Calculated properties

Experiment gives CuGaO2 (R-3m) a volume of 11.32 Å³/atom (diffraction). DFT-PBEsol gives delafossite copper gallium oxide a V/N of 10.9 Å^3/atom.
SevenNet-l3i5 (machine-learned potential) gives Pb₂SSnTe₂ in No. 8 a V/N of 31.6 Å^3/atom.
DFT (r2SCAN) predicts that Zr4SiGe7 in Cm has a V/N of 18.1 Å^3/atom.
PBEsol+U gives ordered Hf₀.₅Ti₀.₂₅Zr₀.₂₅O₂ in No. 82 a V/N of 10.8 Å^3/atom.
SevenNet-l3i5 (machine-learned potential) predicts that HfZr2Co in Cmc21 has a V/N of 19.7 Å^3/atom.
DFT-PBEsol predicts that PtNi2CuAl4 in P4mm has a V/N of 12.7 Å^3/atom.
PET-OMat-S (machine-learned potential) predicts that ordered Hf₀.₇₅Zr₀.₂₅TiPd in No. 107 has a V/N of 18.0 Å^3/atom.
DFT-PBEsol gives CoPt₃Sn₂U₄ in No. 38 a V/N of 20.2 Å^3/atom.
r2SCAN+rVV10 predicts that InMoO₄ in No. 65 has a V/N of 11.9 Å^3/atom.
rigid-ion Morse (force field) gives zinc metagermanate ilmenite a V/N of 9.7 Å^3/atom.
hybrid DFT (HSE06) gives SSeZr in No. 62 a V/N of 21.6 Å^3/atom.
DFT-PBEsol predicts that NiAg2Zn5 in I4/mmm has a V/N of 13.8 Å^3/atom.
DFT-PBEsol gives OsZr₄ in No. 2 a V/N of 20.0 Å^3/atom.
DFT-PBEsol predicts that Cr₂W in No. 194 has a V/N of 12.7 Å^3/atom.
PET-OMat-S (machine-learned potential) predicts that CuGdGe in No. 194 has a V/N of 19.7 Å^3/atom.
Experimentally, NpAs (Fm-3m) has a volume of 24.67 Å³/atom (diffraction). DFT (r2SCAN) predicts that CsCl-type neptunium arsenide in No. 221 has a V/N of 23.0 Å^3/atom.